We ran LDA on tetragonal Ag5 Al4 (I4/mmm) and found that its density of states within about 0.4 eV of the Fermi level is 0.349 states/eV per atom.
We ran HSE12 on a (100)-oriented tetragonal Co1 Ga1 Mn1 surface (I4mm) (4.4 Å film) and found that its calculated band gap is 0.0 eV.
When a (100)-oriented tetragonal P1 Sc5 Se4 surface (I4/m) (4.3 Å film) is calculated with HSE06 (remark: doubtful), the density of states within about 0.2 eV of the Fermi level is 0.343 states/eV per atom.
We ran HLE16 on a neutral H vacancy (site 1 of 3) in LiYB4H16 (P-42m) (44-atom cell) and found that its net spin moment of the cell is 0.999 μB and its largest spin moment on one atom is 0.382 μB.
When the (100) surface of WTi3Mo2C6 (C2/m) (4.6 Å film) is calculated with r²SCAN, the calculated band gap is 0.0 eV.
When a (101)-oriented tetragonal Ag2 Hg1 I4 surface (I-42m) (5.7 Å film) is calculated with HSE06, the electron affinity is 3.6 eV.
When AgHgPS4 (I-4) is calculated with HSE06, the calculated band gap is 2.5 eV. As measured, AgHgPS4 (Pc) has a band gap of 2.63 eV (optical band gap).
When the (11-20) surface of La2CoNiO6 (R-3) (10.9 Å film) is calculated with HSE06, the calculated band gap is 0.9 eV.